formula; space group; system; theory; remark; result; experiment
Ag2TaNbO6; R-3; -; MACE-MPA-0 (machine-learned potential); -; "GH 69.82 GPa; VRH Young's modulus 183.5 GPa; elastic stiffness constant C11 267.1 GPa; elastic stiffness constant C12 100.2 GPa; elastic stiffness constant C13 123.4 GPa; elastic stiffness constant C33 250.1 GPa"; -
Cu₃CdO₄; Pm, No. 6; at 15 GPa; DFT (PBEsol); -; atomic volume 9.9 Å³ per atom; -
C54 TiSi2; Fddd; -; TPSS; -; DOS near EF (about ±0.2 eV) 0.365 states/eV per atom; -
NbAlPb₂O₆; P4/mmm, No. 123; +1.5% biaxial strain in the (001) plane; PET-OMAD-S+D3(BJ) (machine-learned potential); -; "strain energy per atom 5.801 meV atom⁻¹; mean biaxial stress (tension positive) 5.042 GPa"; -
copper aluminum dioxide; P3m1, No. 156; -; DFT (PBEsol); -; average vF 1.127 10⁵ m/s; -
HfZrO4; P-4m2; +2.25% shear strain between [110] and [001]; GW (G₀W₀@PBEsol); -; calculated minimum vertical band gap 6.055 eV; -
Sn₂Ni₃Sb₂; C2/m, No. 12; -; optB88-vdW; -; ΔHf -0.08 eV/atom; -
SnAsSe₃; -; nanosheet, +1.2% uniaxial strain in its plane, at right angles to a shortest lattice vector; HSE03; -; valence band maximum below the vacuum level 5.39 eV; -
PbB₂GeO₆; R-3, No. 148; -; DFT (PBEsol); -; "hole effective mass mh* harmonically averaged over directions 1.620 m0; GH 57.72 GPa; VRH Young's modulus 151.3 GPa; elastic stiffness constant C11 296.7 GPa; elastic stiffness constant C12 95.27 GPa"; -
ordered AlP₀.₅As₀.₅; P-4m2, No. 115; -; GFN1-xTB (tight binding); -; atomic volume 21.5 Å³ per atom; -
CdSiNSb; P3m1, No. 156; -0.75% uniaxial strain along [1-100]; DFT (PBE); -; calculated bandgap energy 0.00 eV; -
ordered In₀.₅Ga₀.₅S₀.₅Se₀.₅; R3m, No. 160; -; DFT (LDA); -; ΔHf -0.58 eV/atom; -
ZrSi₂O₆; C2, No. 5; -; DFT (PBE); -; mean bond length between the Zr site and its 4 nearest neighbours 1.964 Å; -
ordered In₀.₅Al₀.₅P₀.₅As₀.₅; R3m, No. 160; -1% biaxial strain in the (0001) plane; DFT (PBEsol); -; atomic volume 23.7 Å³ per atom; -
BiSbSe3; -; sheet; optB86b-vdW; doubtful; valence band maximum below the vacuum level 5.86 eV; -
HfMo3N4; P-3m1; -; DFT (PBE); -; DOS near EF (about ±0.2 eV) 0.363 states/eV per atom; -
SnHfO₄; P2₁/c, No. 14; -; DFT (PBE); -; calculated bandgap energy 1.98 eV; -
VScBr₆; P-31m, No. 162; -; rVV10; -; "lattice constant a 6.526 Å; c lattice constant 6.391 Å; crystallographic density Dx 4.053 g/cm^3; nearest-neighbor distance averaged over all atoms 2.586 Å; shortest V nearest-neighbour distance 2.574 Å; distance from V to its farthest first-shell neighbor 2.574 Å"; -
titanium; I4/mmm, No. 139; -; DFT (LDA); -; DOS near EF (about ±0.4 eV) 1.906 states/eV per atom; -
germanium(II) telluride; F-43m, No. 216; -; DFT (LDA); -; "DOS near EF (about ±0.2 eV) 0.176 states/eV per atom; average vF 3.374 10⁵ m/s"; -
TiSi3O8; P3m1; -; DFT (r2SCAN); -; ΔHf -3.06 eV/atom; -
ordered ReS₁.₅Se₀.₅; R3m, No. 160; on the lattice of W2S3Se; PBE+D3(BJ); -; magnetic moment per atom 0.06 μ_B/atom; -
ordered Zn₀.₂₅Cd₀.₇₅O; I4mm, No. 107; -; r2SCAN+rVV10; -; DOS near EF (about ±0.2 eV) 0.083 states/eV per atom; -
YScSi2O7; C2; -; DFT (PBEsol); -; ΔHf -3.31 eV/atom; -
Zr₂HfN₃; P-3m1, No. 164; +1% uniaxial strain along [11-20], other dimensions held; DFT (r2SCAN); -; "nearest-neighbor distance averaged over all atoms 2.275 Å; shortest N nearest-neighbour distance 2.259 Å; distance from N to its farthest first-shell neighbor 2.313 Å"; -
ordered In₀.₅Al₀.₅P; P-4m2, No. 115; +1.6% biaxial strain in the (001) plane, other dimensions held; HSE06@PBE; -; calculated minimum vertical band gap 2.128 eV; In0.5Al0.5P (alloy, F-43m): smallest direct gap = 2.69 eV (film, 5 K)
Pt₂YSi₂; I4/mmm, No. 139; -; PET-OMat-S (machine-learned potential); -; ΔHf -1.04 eV/atom; -
B1 aluminium nitride; -; -; PET-OMat-S (machine-learned potential); -; "GH 187.5 GPa; VRH Young's modulus 441.3 GPa; elastic stiffness constant C11 378.7 GPa; elastic stiffness constant C12 151.8 GPa; elastic stiffness constant C44 262.6 GPa"; AlN (P63mc): shear modulus = 131 GPa, Young's modulus = 320 GPa (ceramic, 170 W/m/K grade substrate)
Bi₂SrO₆; P-31m, No. 162; +1.5% uniaxial strain along [0001]; DFT (PBEsol); -; "wavenumber of the lowest-lying optical phonon at the Brillouin zone centre (negative if imaginary) 81.18 1/cm; direction-averaged optical dielectric constant 4.420; zero-frequency electronic refractive index (directional average) 2.102"; -
Al₂InSrAs; P3m1, No. 156; -; DFT (r2SCAN); -; ΔHf -0.37 eV/atom; -
SnCdS₂; R3m, No. 160; -; rev-vdW-DF2; doubtful; electron band mass 0.60 m0; -
Al₃Ga₂NP₄; Cm, No. 8; -; DFT (PBEsol); -; "shortest N nearest-neighbour distance 1.916 Å; distance from N to its farthest first-shell neighbor 2.058 Å"; -